According to B3LYP, wurtzite MgTe (P63mc) (structure relaxed with r2SCAN+rVV10) has a calculated minimum vertical gap between the valence and conduction bands of 3.80 eV. In the lab, MgTe (P63mc) shows a band gap of 3.49 eV (β, wurtzite, direct).
At the DFT-HSE06 level, Rb3Nb2AsSe11 (Cc) shows a volume per atom of 31.3 Å³/atom. Experiment gives it a volume of 29.12 Å³/atom (diffraction).
At the optB88-vdW level, 1T-GeI2 shows a volume per atom of 36.4 Å³/atom. In experiments on GeI2 (P-6m2), the volume is 32.94 Å³/atom (diffraction).
At the HSE06+D3 level, ScAg2 (I4/mmm) shows a formation energy per atom of -0.33 eV atom⁻¹.
According to AM05, AlB2-type NbB2 (P6/mmm) has a formation energy per atom of -0.81 eV atom⁻¹. As measured, it has a formation enthalpy of -247 kJ/mol (298 K, oxygen bomb calorimetry).
At the DFT-PBEsol level, MoOCl2 (C2/m) shows a spin moment of molybdenum of 0.00 μB.
According to vdW-DF-cx, Rh2VSn (I4/mmm) has a spin moment of vanadium of 1.06 μB.
According to HSE06+D3, Li2In2SiSe6 (Cc) has a volume per atom of 23.7 Å³/atom. Experiment gives Li2In2SiSe6 (Cc) a volume of 25.07 Å³/atom (296 K, diffraction).
According to vdW-DF-cx, LiIn (Fd-3m) has a longitudinal wave velocity vl of 3.25 km s⁻¹, a transverse sound velocity of 1.60 km s⁻¹ and a Debye temperature of 180 K.
At the DFT-HSE06 level, Nd4InSbS9 (P43212) shows a cell length a of 10.204 Å and a lattice constant c of 27.937 Å. As measured, it has a = 10.072, c = 27.829 Å (293 K, diffraction).
According to vdW-DF2, body-centered cubic V has a volume per atom of 14.1 Å³/atom. In experiments on V (Im-3m), the volume is 13.85 Å³/atom (diffraction).
According to revPBE+D3, geikielite (MgTiO3) has an elastic stiffness coefficient c33 of 263 GPa, an elastic stiffness coefficient c44 of 82.3 GPa and an elastic stiffness coefficient c66 of 92.3 GPa.
At the PET-MAD, harmonic, on a structure that the potential relaxed and DFT didn't level, zinc blende GaP shows a transverse optical phonon frequency at the Γ point of 349 cm-1. In experiments on GaP (F-43m), the zone-centre TO phonon is 367 cm⁻¹ (zincblende, Raman).
At the BEEF-vdW level, CaC2-type LuC2 (I4/mmm) shows a formation energy per atom of -0.18 eV atom⁻¹. As measured, it has a formation enthalpy of -117 kJ/mol, or -0.404 eV/atom (298 K).
According to PBE+D3, tetragonal ADA (NH6AsO4) has a calculated minimum vertical gap between the valence and conduction bands of 4.42 eV.
At the optB88-vdW level, PrRu4P12 (Im-3) (remark: 4f moments left out) shows a total magnetic moment per atom of 0.00 Bohr magnetons per atom.
According to r²SCAN+D4, α-FeP4 has a volume per atom of 14.2 Å³/atom. As measured, FeP4 (C2221) has a volume of 14.13 Å³/atom (diffraction).
According to DFT-r2SCAN, KPb2Cl5 (P21/c) (remark: it relaxed far from the starting structure) has an elastic stiffness coefficient c44 of 12.7 GPa and an elastic stiffness coefficient c66 of 15.2 GPa.
At the HSEsol level, EuBiW2O9 (Pnma) shows a cell length a of 32.171 Å, a b lattice parameter of 5.616 Å and a lattice constant c of 3.941 Å. Experimentally, EuBiW2O9 (Pnma) has a = 32.295, b = 5.652, c = 3.985 Å (293 K, diffraction, on the paper's own axes).
At the optB88-vdW level, wurtz-stannite Cu2MgSiS4 shows a formation energy per atom of -0.79 eV atom⁻¹.
According to r²SCAN0, full-Heusler Ni2ZrSn has a cell length a of 6.227 Å. Experimentally, it has a = 6.276 Å (diffraction).
According to PBE+D3, hexagonal MnPtGa (P63/mmc) has a formation energy per atom of -0.44 eV atom⁻¹.
According to r²SCAN0, LuFe2O4 (R-3m) has a spin moment of iron of 3.75 μB.
At the DD-r²SCANH level, B1 HoN (at the r2SCAN geometry) (remark: 4f levels left out) shows a calculated minimum vertical gap between the valence and conduction bands of 1.35 eV. Experimentally, HoN (Fm-3m) has a smallest direct gap of 1.48 eV (film, optical spectroscopy).
According to HSE06+D3, rock-salt LiBr (Fm-3m) (remark: without LO-TO splitting) has a highest optical phonon frequency at Γ of 194 cm-1. Experiment gives LiBr (Fm-3m) a highest zone-centre phonon of 171 cm⁻¹ (film, 295 K, far-infrared transmission minimum).
According to BEEF-vdW, monoclinic CsH2PO4 (P21/m) has a bulk modulus K of 20 GPa.
At the RPBE level, rock-salt RbCl (Fm-3m) (remark: without LO-TO splitting) shows a highest optical phonon frequency at Γ of 84 cm-1. When RbCl (Fm-3m) is measured, the highest zone-centre phonon is 118 cm⁻¹ (film, far-infrared transmission).
According to vdW-DF-cx, Cs2W3O9(TeO3) (P63) has a bulk modulus K of 58 GPa.
At the B3LYP level, CaNb2O6 (Pbcn) (at the r2SCAN geometry) shows a calculated minimum vertical gap between the valence and conduction bands of 5.73 eV.
At the PET-OMat, Reuss's bound at 300 K, on a structure that the potential relaxed and DFT didn't level, rhodochrosite (MnCO3) (R-3c) shows a bulk modulus K of 85 GPa. Experimentally, it has a bulk modulus of 108 GPa (compression equation of state).
According to PBE+D3, spinel ZnGa2O4 (Fd-3m) (remark: without LO-TO splitting) has a highest optical phonon frequency at Γ of 677 cm-1. Experiment gives it a highest zone-centre phonon of 706 cm⁻¹ (powder, Raman).
According to PBE+D3, B1 PbTe has an elastic stiffness coefficient c33 of 124 GPa, an elastic stiffness coefficient c44 of 14.1 GPa and an elastic stiffness coefficient c66 of 14.1 GPa. As measured, it has a C44 of 13.22 GPa (single crystal, 300 K).